Task: estimate the DFT (LDA) result for the (100) surface plane of Ba₂F₆Pb (space group Immm) (6.4 Å thin film).
Answer: calculated band gap 4.78 eV

Task: estimate the hybrid DFT (HSE06) result for a (110) film of FeCo5Al4 (about 8 Å thick, with Sn for the outermost Al).
Answer: calculated band gap 0.00 eV

Q: What does MS1 give for the point defect Zn_Fe (13-fold site) in epsilon-Al₈Fe₅ (1-in-10 replacement)?
A: The density of states within about 0.4 eV of the Fermi level is 0.383 states/eV per atom, the spin polarisation near the Fermi level is -21.92 %, the net spin moment of the cell is 12.77 μB and the largest spin moment on one atom is 2.094 μB.

Q: What does vdW-DF2 give for the (010) surface plane of Au₃GeSb (space group P1̄) (18.7 Å thin film)?
A: The work function is 4.85 eV.

Task: estimate the DFT (r2SCAN) result for a (100)-oriented film of Co₂N (ca. 8 Å thick).
Answer: density of states within about 0.2 eV of the Fermi level 0.911 states/eV per atom

Q: What does DFT-PBEsol give for a (001)-oriented film of Ge₃Te₄ (thickness of about 12 Å, with substitution of the outermost Te by S) (remark: doubtful)?
A: The density of states within about 0.2 eV of the Fermi level is 0.414 states/eV per atom.

Task: estimate the LAK result for the (001) surface of β-PtO2 (space group Pnnm) (7.9 Å film).
Answer: work function 5.81 eV

Task: estimate the DFT (r2SCAN) result for the point defect Te_As (6-fold site) in As₂Se₃ (space group C2/m) (1-in-12 replacement) (remark: doubtful: it includes the strain energy of another functional's geometry).
Answer: substitution energy 0.90 eV

Task: estimate the hybrid DFT (HSE06) result for a neutral N vacancy in Ca3FeN3 (space group P63/m) (28-atom cell).
Answer: density of states within about 0.4 eV of the Fermi level 0.140 states/eV per atom, spin polarisation near the Fermi level -7.54 %, net spin moment of the cell 0.317 μB and largest spin moment on one atom 2.866 μB

Q: What does DFT-PBEsol give for the neutral point defect V_C in CGe₁₄Sn (space group P3m1) (64-atom supercell)?
A: The density of states within about 0.4 eV of the Fermi level is 0.129 states/eV per atom.

Task: estimate the hybrid DFT (HSE06) result for perovskite O₃SmV (remark: doubtful).
Answer: calculated band gap 0.43 eV

Task: estimate the DFT-PBEsol result for the neutral point defect In_As (site 3 of 3) in AsGaInSb (space group Pmm2) (vs. pure elements, 24 atoms/cell) (remark: doubtful).
Answer: formation energy 1.58 eV

Task: estimate the hybrid DFT (HSE06) result for the point defect Cl_Br in a sheet of BrCaO (1-in-8 replacement).
Answer: lattice constant a 4.433 Å, lattice constant b 6.355 Å, height between the outermost atoms 6.104 Å, mean distance from the doped site to its 3 nearest neighbours 2.732 Å and change in area per atom -0.468 %

Task: estimate the HSE12 result for the (100) surface plane of In₂Sn₅ (space group Immm) (8.5 Å thin film).
Answer: calculated band gap 0.00 eV

Q: What does HISS give for the (110) surface plane of BCuO₂ (space group I4̄2d) (9.1 Å thin film)?
A: The ionization potential is 6.61 eV.

Task: estimate the DFT-PBEsol result for the (100) surface plane of InRh₂Sn (space group I4/mmm) (4.4 Å thin film).
Answer: density of states within about 0.2 eV of the Fermi level 0.924 states/eV per atom

Q: What does HISS give for the neutral point defect S_Pt in a sheet of Hf₂Pt₂S₃Se₅ (36-atom supercell) (remark: doubtful)?
A: The ionization potential is 6.37 eV.

Task: estimate the HISS result for Bi substituting for As (next to 4 Y and 2 Zr) in Y3ZrAs4 (space group Cmmm) (1 in 16).
Answer: density of states within about 0.4 eV of the Fermi level 0.204 states/eV per atom

Task: estimate the DFT (r2SCAN) result for the (001) surface plane of In₂ScZn (space group Cmcm) (7.4 Å thin film).
Answer: mean distance to the nearest neighbour 2.919 Å, distance between the film's outermost nuclei 5.296 Å and shortest distance between two atoms 2.843 Å

Task: estimate the PBEsol+DMFT result for the (100) surface of SrFeB (space group P4/nmm) (3.7 Å film).
Answer: calculated band gap 0.00 eV

Q: What does rVV10 give for a nanosheet of SSi (space group Cmc2₁) (1L)?
A: The calculated band gap is 0.43 eV.

Task: estimate the DFT (r2SCAN) result for the neutral point defect V_Ba (14-fold site) in Al₅Ba₃ (space group P6₃/mmc) (32-atom supercell).
Answer: density of states within about 0.4 eV of the Fermi level 0.472 states/eV per atom

Task: estimate the DFT (r2SCAN) result for CeMo2CSi2 (space group P4/mmm).
Answer: lattice constant a 4.212 Å and lattice constant c 5.335 Å
When it is measured, a = 4.213, c = 5.376 Å (tetragonal CeCr2Si2C-type).

Task: estimate the DFT-PBEsol result for the neutral point defect Ga_Ca in Ca₂Ga₄NiRh₃ (space group P4̄m2) (vs. pure elements, 30 atoms/cell).
Answer: formation energy 1.85 eV